DFT results

r2SCAN+rVV10 predicts that MgCdS2 [R3m] has a volume per atom of 23.7 A^3/atom.

GGA-PBEsol predicts that RuAl2 [I4/mmm] has a volume per atom of 13.7 A^3/atom.

MACE-MPA-0 (machine-learned potential) predicts that Ta3WC4 [#10] has a volume per atom of 11.0 A^3/atom.

PET-OMat-S (machine-learned potential) gives HfZr3N4 [R-3m] (-0.75% uniaxial strain along [0001]) a volume per atom of 12.0 A^3/atom.

GGA-PBE predicts that SiGe [#25] has a volume per atom of 22.0 A^3/atom.

GGA-PBEsol predicts that HfTiNb2N4 [#25] (+0.75% biaxial strain in the (001) plane) has a volume per atom of 10.5 A^3/atom.

GGA-PBE predicts that TiPtSi2 [#31] has a volume per atom of 14.6 A^3/atom.

PET-MAD-S 1.6 (machine-learned potential) predicts that SnTi3O8 [#156] has a volume per atom of 25.3 A^3/atom.

PBE+D3(BJ) predicts that 1T-SnSSe (at 1 GPa) has a volume per atom of 23.3 A^3/atom.

GGA-PBE gives Sr3AsBi [Pm-3m] (at 1.5 GPa) a volume per atom of 38.8 A^3/atom.

As measured, SnO2 (P42/mnm) has a volume of 11.92 Å³/atom (diffraction). revPBE predicts that SnO2 [#154] has a volume per atom of 19.6 A^3/atom.

GGA-PBE gives SnSi4Ge5 [#119] (+1.5% biaxial strain in the (001) plane) a volume per atom of 23.8 A^3/atom.

r2SCAN meta-GGA predicts that Ruddlesden-Popper Sr3Mn2O7 has a volume per atom of 12.1 A^3/atom.

GGA-PBEsol predicts that Hf3TiO8 [C222] has a volume per atom of 13.2 A^3/atom.

GGA-PBEsol predicts that Mn2GaB [#31] has a volume per atom of 10.9 A^3/atom.

GGA-PBE predicts that Ta2W3N5 [P-6m2] has a volume per atom of 10.6 A^3/atom.

GGA-PBEsol gives Ge3Si3N8 [#6] a volume per atom of 11.4 A^3/atom.

GGA-PBEsol gives Pb2HfZrO6 [#123] a volume per atom of 14.0 A^3/atom.

GGA-PBEsol gives KSc2AgTe4 [#10] a volume per atom of 28.2 A^3/atom.

SCAN predicts that Li2NdIn [#225] (remark: not the ground state) has a volume per atom of 21.2 A^3/atom.

GGA-PBEsol predicts that In3AlAs4 [#160] has a volume per atom of 27.3 A^3/atom.

GGA-PBE predicts that SnGeN2 [#46] (+1% biaxial strain in the (001) plane) has a volume per atom of 14.6 A^3/atom.

DFT-LDA gives Sn2PbSiGe4 [#6] a volume per atom of 26.5 A^3/atom.

In experiments on unstrained Mg2Cu (Fddd), the volume is 18.22 Å³/atom (diffraction). EAM (force field) predicts that Mg2Cu [#180] (-2% uniaxial strain along [1-100]) (remark: doubtful: it relaxed to a cell whose proportions differ from the given one's by over 8%) has a volume per atom of 19.5 A^3/atom.